1. rock-salt CaS (Fm3̄m, No. 225), at a pressure of 1 GPa: PBEsol average volume per atom 22.1 Å3/atom [experimental value: CaS (Fm-3m) at ambient pressure: volume = 23.03 Å³/atom (diffraction)]